Task: estimate the DFT (PBEsol) result for cubic Li3Sb (110) (9.2 Å slab).
Answer: calculated smallest direct gap 0.868 eV
As measured, Li3Sb (Fm-3m) has a smallest direct gap of 3.1 eV (film, optical).